Calculated properties

At the HSE06 level, orthorhombic CsPbBr3 (Pnma) (ε_[010] = -1.6%, uniaxial) shows a calculated smallest direct gap of 3.899 eV and a median energy of the optical transitions of 6.951 eV.

According to HSE06, Ca4N2Se (Cmcm) (at 20 GPa) has a calculated smallest direct gap of 2.199 eV.

According to RS-DDH, KNiO6I (P312) (-1.2% uniaxial strain along [0001]) has a calculated smallest direct gap of 3.564 eV and a median energy of the optical transitions of 6.924 eV.

According to HSE06, Ba2MgS2Br2 (I4/mmm) has a calculated smallest direct gap of 3.850 eV.

As measured, ZnIn2S4 (R3m) has a band gap of 2.86 eV (single crystal, optical absorption at room temperature). According to HSE06+D3(BJ), rhombohedral ZnIn2S4 has a calculated smallest direct gap of 1.178 eV.

At the HSE06 level, CuScF4 (P-43m) (at 4 GPa) shows a calculated smallest direct gap of 3.320 eV.

At the HISS+SOC level, CsRbPdC2 (P3m1) shows a calculated smallest direct gap of 2.860 eV, a shear modulus (Hill average) of 12.84 GPa, a Young's modulus (Hill average) of 33.96 GPa, an elastic constant C11 of 33.79 GPa, an elastic constant C12 of 17.59 GPa and an elastic constant C13 of 10.34 GPa.

At the HSE06 level, cubic GeTe shows a calculated smallest direct gap of 0.480 eV.

According to PBEsol+D3(BJ), C2ClNO (P-1) has a calculated smallest direct gap of 3.176 eV.

As measured, SrO (phase not stated) has a smallest direct gap of 5.79 eV (2 K, at X). At the DD-r²SCANH level, SrO (P6_3/mmc) shows a calculated smallest direct gap of 5.602 eV and a median energy of the optical transitions of 11.29 eV.

At the HSE06+D3(BJ) level, CBr3F (Pnma) shows a calculated smallest direct gap of 4.670 eV.

According to HSE06, BaMgLaTaO6 (F-43m) has a calculated smallest direct gap of 5.128 eV.

At the evGW0@r²SCAN level, AgZnPS2O2 (C2) shows a calculated smallest direct gap of 4.755 eV.

According to r²SCAN, GaAl4N5 (I4/m) ([100] axis strained by -4.5%, remaining dimensions unchanged) has a calculated smallest direct gap of 4.895 eV.

According to HSEsol, GaAl5As4Sb2 (P3m1) (+3.6% shear deformation between [0001] and [1-100]) has a calculated smallest direct gap of 0.528 eV.

According to HSE12s, CsScS2 (P6_3/mmc) (lattice parameters set to CsTmS2 values) has a calculated smallest direct gap of 3.586 eV.

According to mTASK, AgTaO3 (Pm-3m) (on the lattice of KTaO3) has a calculated smallest direct gap of 3.070 eV.

At the HSE06+D3 level, CO (Pnma) (at 0.5 GPa) shows a calculated smallest direct gap of 7.441 eV.

When Bi2Te2Se (R-3m) is measured, the band gap is 0.3 eV (n-type). According to r²SCAN+D3(BJ), tetradymite-type Bi2Te2Se (R-3m) (+4.5% uniaxial strain along [11-20]) has a calculated smallest direct gap of 0.277 eV.

At the HSE06 level, InAl4P4N (Imm2) shows a calculated smallest direct gap of 1.766 eV.

At the rVV10 level, C6H3F3 (C2/c) shows a calculated smallest direct gap of 4.381 eV.

According to HSE06, Cs2YScSe4 (P-3m1) (+3.6% equibiaxial strain in (11-20)) has a calculated smallest direct gap of 2.823 eV, an energy relative to the unstrained cell of 18.70 meV/atom and a mean in-plane stress, positive in tension of 2.617 GPa.

According to GW (G0W0@HSE06), an atomically thin sheet of In2TeSe has a calculated smallest direct gap of 2.692 eV.

According to HSEsol, ZnSc2HfO6 (P-6m2) has a calculated smallest direct gap of 1.056 eV.